In₉NiCoK (space group P6̄m2, hexagonal), -2.4% equibiaxial strain in (101̄0) by PBEsol → c 4.165 Å, density 7.349 g/cc, mean nearest-neighbor separation 2.747 Å, smallest first-neighbour distance of indium 2.487 Å, maximum first-shell In–neighbour separation r_max 3.314 Å, out-of-plane strain ε⊥ for the (101̄0) orientation 2.058 %
AlGaIn₂O₆ (space group R3, rhombohedral) by PBE → calculated smallest direct gap 2.041 eV
B2 MgLa by PBEsol → density 4.541 g/cc, mean nearest-neighbor separation 3.384 Å, cell parameter a 3.908 Å, ⟨d⟩ from the Mg site to its 8 NNs 3.384 Å; vs measured: a = 3.973 Å (CsCl type)
wurtzite ZnSe by SevenNet-0 (machine-learned potential) → C44 19.77 GPa
rock-salt YAs (space group Fm3̄m, cubic) by PBEsol → volume per atom 23.8 Å³ per atom; vs measured: volume 24.21 Å³/atom (diffraction)
InAlO₃ (space group R3̄, rhombohedral) by PBEsol → ΔEf -2.36 eV/atom
TaSiC2 (space group R3m) by PBEsol → ΔEf 0.09 eV/atom
AlInCo₄Fe₂ (space group R3̄m, rhombohedral), +3.6% equibiaxial strain in (0001) by LDA (remark: doubtful) → DOS near EF (about ±0.2 eV) 0.392 states/eV per atom, spin polarization around the Fermi energy 6.20 %